PET-OMat-S (machine-learned potential) predicts that tetragonal Hf₂In₃La [P4/mmm] (remark: without LO-TO splitting) has a highest zone-center phonon of 151 cm⁻¹.

HSE06+BSE gives RbLiBr2 [Immm] (at 4.5 GPa) a refractive index at 589 nm with excitons of 1.886.

r2SCAN+rVV10 gives rhombohedral Pb₃S₅Zn₂ [R3m] a lattice constant a of 3.971 Å, a lattice constant c of 53.00 Å, a density of 6.280 g/cm³ and a mean distance to the nearest neighbour of 2.512 Å.

DFT-PBEsol predicts that tetragonal ordered Ga₀.₂Al₀.₈Sb [I4̄m2] (remark: without LO-TO splitting) has a highest zone-center phonon of 334 cm⁻¹.

DFT-PBEsol predicts that cubic FeSbV (+1% uniaxial strain along [001]) has an energy relative to the unstrained cell of 1.171 meV/atom and a uniaxial stress, positive in tension of 2.434 GPa.

r2SCAN+D3(BJ) gives trigonal Mo₂S₇SeW₂ [P3m1] (-1.5% biaxial strain in the (0001) plane) a lattice constant a of 3.135 Å, a lattice constant c of 25.08 Å, a density of 6.712 g/cm³, a mean distance to the nearest neighbour of 2.403 Å, a shortest distance from Mo to its first shell of neighbours of 2.385 Å and a longest distance from Mo to its first shell of neighbours of 2.501 Å.

hybrid DFT (HSE06) gives monoclinic Cu2SiS3 [Cc] a calculated smallest direct gap of 2.518 eV. In experiments on it, the band gap is 2.56 eV (powder).

DFT (r2SCAN) predicts that cubic zirconium nitride (+1.2% uniaxial strain along [001]) has a resistivity times mean free path, ρλ (in the basal plane) of 6.680 10⁻¹⁶ Ω m², a resistivity times mean free path, ρλ (along c) of 6.849 10⁻¹⁶ Ω m², an energy relative to the unstrained cell of 2.607 meV/atom and a uniaxial stress, positive in tension of 5.639 GPa.

r2SCAN+rVV10 gives tetragonal Cr₄In [I4/m] a density of states within about 0.2 eV of the Fermi level of 0.761 states/eV per atom.

WC gives monoclinic LaNbO₄ (lanthanum niobate) [P2₁/c] a calculated smallest direct gap of 2.196 eV. In the lab, LaNbO4 (monoclinic fergusonite, C2/c) shows a band gap of 4.35 eV (powder, UV-vis diffuse reflectance).

LC-ωPBE predicts that monoclinic As₂B₃GaSb₂ [Cm] (-1% uniaxial strain along [010]) has a calculated band gap of 4.91 eV.

DFT (LDA) predicts that Hf2SSe3 [P-3m1] (remark: doubtful: it includes the strain energy of another functional's geometry) has a formation energy of -1.41 eV per atom.

rev-vdW-DF2 predicts that tetragonal BCu₂GaS₄ [I4̄] (+4.5% uniaxial strain along [100], other dimensions held) has an energy relative to the unstrained cell of 12.96 meV/atom and a uniaxial stress, positive in tension of 5.557 GPa.

DFT (LDA) predicts that orthorhombic BaCuO₂ (barium cuprate) [Cmcm] (remark: doubtful: the run may have ended in a false, metastable or unconverged electronic or spin state) has a density of states within about 0.2 eV of the Fermi level of 0.960 states/eV per atom and a largest spin moment on one atom of 0.000 μB.

PET-OMat-S (machine-learned potential) predicts that tetragonal Ba₂BiBrCa₂Te₂ [I4/mmm] has a formation energy of -1.50 eV per atom.

rev-vdW-DF2 predicts that rhombohedral HgO₃Sr₂ [R3̄m] (remark: doubtful: it includes the strain energy of another functional's geometry) has a formation energy of -2.21 eV per atom.

hybrid DFT (HSE06) predicts that CaNb2O6 [C2/m] has a volume of 13.8 Å³ per atom. In the lab, CaNb2O6 (Pbcn) shows a volume of 12.41 Å³/atom (diffraction).

r2SCAN+SOC gives trigonal C₃Hf₂Nb [P3̄m1] a volume of 12.0 Å³ per atom.

hybrid DFT (HSE06) gives tetragonal AgAlTe₂ (silver aluminum telluride) [P4₂/m] (remark: without LO-TO splitting) a highest zone-center phonon of 367 cm⁻¹.

DFT-PBEsol predicts that AuPbAs [R3m] has a bulk modulus of 38 GPa.

DFT (r2SCAN) predicts that trigonal Al₂In₄PSb₅ [P3m1] (-1.5% biaxial strain in the (0001) plane) has a strain normal to the (0001) plane of 0.746 %.

DFT (LDA) gives YScAlN3 [P3m1] (+2% uniaxial strain along [0001]) a calculated band gap of 0.23 eV.

DFT (r2SCAN) gives tetragonal LaNiRuSi₂ [I4̄m2] a lowest optical phonon at the zone centre (negative if imaginary) of 133.6 cm⁻¹, a resistivity from phonons at 300 K (in the basal plane) of 26.91 μΩ cm, a resistivity from phonons at 300 K (along c) of 13.20 μΩ cm, an electron-phonon coupling constant λ of 0.289 and an electrons' mean free path at 300 K of 8.325 nm.

DFT-PBEsol gives cubic InMgNiRh [F4̄3m] a lowest optical phonon at the zone centre (negative if imaginary) of 146.8 cm⁻¹.

DFT (LDA) predicts that cubic Cu₃In [Pm3̄m] has a density of states within about 0.2 eV of the Fermi level of 0.273 states/eV per atom and a mean Fermi velocity of 11.93 10⁵ m/s.

hybrid DFT (HSE06) predicts that CaPdRuSi2 [I-4m2] has a formation energy of -0.87 eV per atom.

DFT-PBEsol predicts that Sr2PtPd3 [R-3m] (+0.8% biaxial strain in the (10-10) plane) has a density of states within about 0.2 eV of the Fermi level of 0.561 states/eV per atom, an energy relative to the unstrained cell of 1.336 meV/atom and a mean in-plane stress, positive in tension of 1.341 GPa.

DFT (LDA) gives monoclinic Cu₃Sn₄ [C2/m] (on the lattice of Au3Sn4) a density of states within about 0.2 eV of the Fermi level of 0.483 states/eV per atom.

DFT-PBEsol gives tetragonal Hf₂In₅Li₄Zn [I4/mmm] a formation energy of -0.25 eV per atom.

hybrid DFT (HSE06) gives trigonal PdZn₂ [P3̄m1] a density of states within about 0.2 eV of the Fermi level of 0.270 states/eV per atom and a mean Fermi velocity of 10.65 10⁵ m/s.

SevenNet-l3i5 (machine-learned potential) predicts that rhombohedral Al₄CdO₈Zn [R3m] has a volume of 10.4 Å³ per atom.

DFT (r2SCAN) gives monoclinic AlGaS₈W₂ [Cm] a lattice constant a of 11.15 Å, a lattice constant b of 6.790 Å, a lattice constant c of 6.126 Å, a density of 5.208 g/cm³, a mean distance to the nearest neighbour of 2.321 Å and a β of the conventional cell of 97.55 °.